Calculated properties

w-boron nitride | GGA-PBEsol | enthalpy of formation -1.37 eV/atom [experimental value: formation enthalpy -263.2 kJ/mol (powder, 298.15 K, fluorine bomb calorimetry)]
LiFe6Si2Ge2 (R3m) | PET-OMat-S (machine-learned potential) | enthalpy of formation -0.23 eV/atom
GaInSc<sub>3</sub>N<sub>5</sub> (Cm) | SevenNet-0 (machine-learned potential) | enthalpy of formation -1.14 eV/atom
AlGa<sub>2</sub>InO<sub>6</sub> (Cm) | GGA-PBE | enthalpy of formation -2.04 eV/atom
Mo<sub>2</sub>Se<sub>3</sub>Te (Pmm2) | PBE+D3(BJ) | enthalpy of formation -0.56 eV/atom
PbSn<sub>2</sub>SeTe<sub>2</sub> (P3m1) | PET-OMat-S (machine-learned potential) | enthalpy of formation -0.38 eV/atom
Bi<sub>3</sub>SbSeS<sub>2</sub>Te<sub>3</sub> (Cm) | PBE+D3 | enthalpy of formation -0.26 eV/atom
Ga<sub>2</sub>PAs (Pmc2<sub>1</sub>) | LAK (remark: doubtful: it includes the strain energy of another functional's geometry) | enthalpy of formation -0.50 eV/atom